First-principles data

rutile SnO2 (space group P42/mnm) was studied in HSE03, where its calculated smallest valence-to-conduction band gap at the same k-point equals 2.493 eV. In the lab, SnO2 (P42/mnm) shows a band gap of 3.5 eV (n-type electrode). antifluorite lithium selenide (space group No. 225) (+1% uniaxial strain parallel to [111]) was studied in PBEsol (remark: without LO-TO splitting), where its top zone-centre optical mode equals 352 cm^-1. Within HSE06@PBE, barium nitride hydride (space group No. 166) (+1% (0001) biaxial strain) is found to have a calculated band gap of 2.0 eV. Within WC, titanium disulfide (space group No. 141) is found to have a ΔE_f of -1.4 eV per atom. In experiments on TiS2 (P-3m1), the formation enthalpy is -407.1 kJ/mol (298 K). Ga3BP4 (space group No. 215) was studied in PBEsol, where its density equals 4.040 g/cc, its average distance from each atom to its closest neighbor equals 2.153 Å, its lattice parameter a equals 5.209 Å, its mean nearest-neighbour (NN) distance of boron for a coordination number of 4 equals 2.044 Å and its mean nearest-neighbour (NN) distance of gallium for a coordination number of 4 equals 2.335 Å. Within PBEsol, NaCl-type rubidium hydride is found to have a CBM effective mass of 0.46 m₀. Within r2SCAN, platinum (space group No. 225) is found to have an elastic stiffness constant C44 of 53.27 GPa, an unscreened plasma energy averaged over polarisation directions of 8.849 eV, a directionally averaged resistivity–mean free path product of 3.604 10⁻¹⁶ Ω m², a ν_VRH of 0.416, a polycrystalline longitudinal sound velocity of 3.994 km/s and a transverse elastic wave velocity in the polycrystal of 1.513 km/s. As measured, it has a C44 of 76.5 GPa (single crystal, 300 K), a plasma energy of 5.1 eV, a Poisson's ratio of 0.377 (293 K), a longitudinal speed of sound of 3.96 km/s (298 K) and a transverse speed of sound of 1730 m/s, or 1.73 km/s (293 K). Within GLLB-SC, NaCl-type cesium fluoride (-2% (001) biaxial strain) is found to have a calculated smallest valence-to-conduction band gap at the same k-point of 10.52 eV. Within PBEsol, W2Al3 (space group No. 139) is found to have an atomic volume of 15 Å3/atom. Within AM05, HfSiC2 (space group No. 115) is found to have an atomic volume of 13 Å3/atom. wurtzite boron phosphide (+1% (0001) biaxial strain) was studied in PBEsol, where its calculated smallest valence-to-conduction band gap at the same k-point equals 2.626 eV. In the lab, BP (F-43m) shows a smallest direct gap of 4.25 eV (film, photo- and electroreflectance). KLiS (space group P4/nmm) was studied in WC, where its atomic volume equals 21 Å3/atom. Within PBEsol, zincblende boron nitride (-3% (001) biaxial strain) is found to have a polycrystalline longitudinal sound velocity of 16.60 km/s, a transverse elastic wave velocity in the polycrystal of 10.66 km/s and a Debye temperature derived from elastic moduli of 1963 K. Measurements on unstrained BN (zinc blende, F-43m) find a longitudinal speed of sound of 16000 m/s (orientational average, inelastic X-ray scattering) and a transverse speed of sound of 11200 m/s (orientational average, inelastic X-ray scattering). Measurements on unstrained BN (zincblende, F-43m) find a Debye temperature of 1700 K (derived from infrared spectrum, infrared spectroscopy). NaTlO2 (space group No. 166) (-1% (0001) biaxial strain) was studied in PBEsol (remark: without LO-TO splitting), where its top zone-centre optical mode equals 429 cm^-1. ordered Ge0.25Si0.75 (space group No. 156) was studied in SCAN, where its CBM effective mass equals 0.28 m₀. B2 ZrRu (space group Pm-3m) was studied in PBEsol, where its DOS within ~0.2 eV of E_F equals 0.298 states/eV per atom, its mean carrier speed at the Fermi energy equals 6.340 10⁵ m/s, its unscreened plasma energy averaged over polarisation directions equals 4.961 eV and its directionally averaged resistivity–mean free path product equals 15.72 10⁻¹⁶ Ω m². Within PW91, NbWC (space group Pmn21) (remark: doubtful: it includes the strain energy of another functional's geometry) is found to have a ΔE_f of -0.4 eV per atom. cubic calcium fluoride was studied in r2SCAN, where its atomic volume equals 13 Å3/atom. As measured, it has a volume of 13.59 Å³/atom (diffraction). Within HSE06, ordered In0.5Sc0.5N (space group No. 156) is found to have a calculated band gap of 2.5 eV. RuIrAgCu (space group No. 156) was studied in PBE, where its DOS within ~0.2 eV of E_F equals 0.805 states/eV per atom and its mean carrier speed at the Fermi energy equals 4.502 10⁵ m/s. Within LDA, vacancy-ordered double perovskite Cs2SnCl6 (space group Fm-3m) (-1% biaxial strain in the (001) plane) (remark: doubtful) is found to have a harmonic mean of the directional hole effective masses of 1.666 m₀. Within r2SCAN, aluminum antimonide (space group No. 216) (+3% (001) biaxial strain) is found to have a calculated band gap of 1.1 eV. As measured, unstrained AlSb (F-43m) has a band gap of 1.6 eV (300 K). ordered Ge0.125Si0.875 (space group No. 156) was studied in PBEsol, where its B_0 equals 91 GPa. Within HSE06@PBE, BeHgS2 (space group No. 115) is found to have a calculated smallest valence-to-conduction band gap at the same k-point of 2.161 eV.